Task: estimate the LDA result for V2Hf2O7 (C2/m, No. 12).
Answer: maximum local spin moment 1.887 Bohr magnetons

Q: What does PBEsol give for FeCu3F7 (Cmmm, No. 65)?
A: The volume per atom is 12 A^3/atom.

Task: estimate the PBEsol result for Cs2PtTe2 (Immm).
Answer: volume per atom 37 A^3/atom

Q: What does PBEsol give for In2CuMnS4 (Fmm2, No. 42)?
A: The magnetic moment per atom is 0.5 μ_B/atom.

Q: What does OFR2 give for Mg5CoNi2O8 (P4/mmm) (remark: not the ground state)?
A: The magnetic moment per atom is 0.4 μ_B/atom.

Q: What does r²SCAN give for Ca2B2SiO7 (P-421m, No. 113) (uniaxial strain ε = -2% along [100])?
A: The electron band mass is 0.59 m₀.

Q: What does MACE-MPA-0 (machine-learned potential) give for Ir2RhCo4Ni (P4/mmm, No. 123) (remark: without LO-TO splitting)?
A: The highest phonon wavenumber at q = 0 (without LO–TO splitting) is 232 cm^-1.

Q: What does PBEsol give for TaNi5 (P-62m)?
A: The average DOS within approximately ±0.2 eV of the Fermi level is 0.783 states/eV per atom.

Q: What does r²SCAN give for TiIr (P4/mmm) (+0.8% uniaxial strain along [110])?
A: The volume per atom is 15 A^3/atom.
In the lab, unstrained TiIr (P4/mmm) shows a volume of 15.21 Å³/atom (diffraction).

Task: estimate the HSE06+D3 result for C9H7P3 (P-1, No. 2) (under biaxial strain of -1% in the (001) plane).
Answer: volume per atom 14 A^3/atom

Task: estimate the r²SCAN result for LaTiCu2Ni2 (P-3m1, No. 164).
Answer: average DOS within approximately ±0.2 eV of the Fermi level 0.645 states/eV per atom

Q: What does RPA@r2SCAN give for LiHfRhGe (F-43m, No. 216) (remark: doubtful: it includes the strain energy of another functional's geometry)?
A: The formation enthalpy is -0.7 eV per atom.